Task: estimate the HSE06+D3 result for CdBeSiTe₄ (space group #82).
Answer: average volume per atom 28 Å³ per atom

Q: What does r2SCAN+rVV10 give for BeCN2 (space group Pbcm)?
A: The mass per unit volume is 2.30 g cm⁻³, the energy relative to competing phases is 20 meV atom⁻¹ and the cohesive energy is 5.92 eV atom⁻¹.

Q: What does our DFT code (LDA) give for Al in Si(001) at +3.5% strain under Sb at Δμ = −0.44 eV?
A: The surface free energy is 0.865 J/m², the threshold chemical potential for clearing is -0.960 eV, the avg. surface stress is 0.400 N/m, the distance to the nearest phase transition is 0.47 eV and the energy of segregation is -0.551 eV.

Task: estimate the DD-RSH-CAM, with the vacuum from r2SCAN result for the (110) face of InAlSiSe₄ (space group #23).
Answer: ionisation energy (DD-RSH-CAM) 5.83 eV and DD-RSH-CAM electron affinity 2.46 eV

Task: estimate the r2SCAN+rVV10 result for TlOCl (space group #59).
Answer: mass per unit volume 6.78 g cm⁻³, energy relative to competing phases -1 meV atom⁻¹ and cohesive energy 3.06 eV atom⁻¹

Task: estimate the r2SCAN+rVV10 result for the (101) surface of GeNbS (space group P4/nmm).
Answer: work function 5.0 eV

Task: estimate the VASP (PBE) result for Al₄As₃Sb with a thickness of 1.6 µm and a doping concentration of 1 × 10¹⁵ cm⁻³ (remark: an upper limit).
Answer: log₁₀ tunnelling current density at breakdown -20 A/cm²

Task: estimate the r2SCAN+rVV10 result for the (0001) surface of RbNa3Li2Sb2 (space group R-3m).
Answer: surface energy σ 0.3 J/m²

Q: What does r2SCAN+rVV10 give for anticotunnite Cs₂S?
A: The magnetic moment per atom is 0.0 μ_B/atom.

Task: estimate the VASP (PBE) result for diamond (111) terminated with 2/3 H and 1/3 OH.
Answer: grafting energy (ΔE_graft) 0.340 eV per site, ionization energy 3.90 eV and χ -0.235 eV

Q: What does r²SCAN give for the (001) face of TiMo₂Si₆ (space group #21) (remark: on the MoSi2 side of (001), with the saddle 0.37 eV below the gas)?
A: The r²SCAN barrier height E_b for dissociative chemisorption of gaseous H₂ is 0.00 eV.

Task: estimate the r²SCAN result for a native oxygen interstitial (Oᵢ) in palmierite-type Ba₃Nb₂O₈ (space group #166).
Answer: binding energy for single-O insertion -0.42 eV, excess volume of the cell with one added O atom over the pristine cell 0.3 Å^3 and O-induced change in net cell magnetic moment (one atom added) 0.00 μ_B

Q: What does r2SCAN+rVV10 give for K₂Pd₇Sb₂ (space group #150)?
A: The average volume per atom is 26 Å³ per atom.

Q: What does r²SCAN give for Lu₃Y₂Pt₂In (space group #63)?
A: The mass per unit volume is 10.31 g cm⁻³, the energy relative to competing phases is 102 meV atom⁻¹, the cohesive energy is 5.22 eV atom⁻¹ and the total DOS at the Fermi energy is 0.89 per eV per atom.

Q: What does GGA-PBE give for MgCd (space group Pmma)?
A: The average volume per atom is 22 Å³ per atom.
As measured, it has a volume of 21.31 Å³/atom (diffraction).

Task: estimate the HSE result for PdSnF₈ (space group #12).
Answer: calculated band gap 2.7 eV

Task: estimate the r²SCAN result for DyCo₄B₄ (space group #137) (remark: 4f moments left out; the magnetic order is undecided).
Answer: maximum on-site magnetic moment 0.64 μ_B, magnetization 0.00 T, magnitude of the spin polarization at the Fermi level 0.0 % and FM stabilisation energy against the most favourable competing order -1 meV per magnetic atom

Task: estimate the DFT code (PBEsol) result for HfO2: polar orthorhombic HfO2 with 1 Si, 1 Y and 1 H added, and 2 Hf removed, structure 9f6673.
Answer: total energy change from the initial state -0.48 eV

Q: What does r2SCAN+rVV10 give for Ag₃TaS₄ (space group #215)?
A: The average volume per atom is 27 Å³ per atom.

Q: What does r²SCAN give for Fe₂VSi (space group #225)?
A: The maximum on-site magnetic moment is 1.45 μ_B, the magnetization is 0.00 T, the magnitude of the spin polarization at the Fermi level is 0.0 % and the FM stabilisation energy against the most favourable competing order is -98 meV per magnetic atom.

Q: What does VASP (PBE+U) give for GaN doped with arsenic?
A: The transition level referenced to the VBM is 0.2697 eV, the capture barrier for holes is 0.00325 eV, the log10(c_p) is -6.29 cm³/s and the luminescence energy E_lum is 2.80 eV.

Q: What does r²SCAN give for the (111) surface of ReAl12 (space group Im-3)?
A: The surface energy σ is 1.3 J/m².

Task: estimate the HSE (25% exact exchange in Si, 33% in Ge) defect energies with mass action result for GeSi alloy (Si fraction: 35%, dopant: Ga, doping level: 10^19.83/cm³, growth temperature: 900 °C).
Answer: log₁₀ of the hole density in cm⁻³ 19.83

Q: What does r2SCAN+rVV10 give for BiHgZnO₃ (space group #10)?
A: The E_form is -1.1 eV atom⁻¹.